Calculated properties

compound  symmetry  case  experiment  theory  volume [Å³/atom]
SrTiO3  P4/mbm  -0.8% biaxial strain in the (110) plane  unstrained SrTiO3 (Pm-3m): volume = 11.91 Å³/atom (diffraction)  GGA-PBEsol  12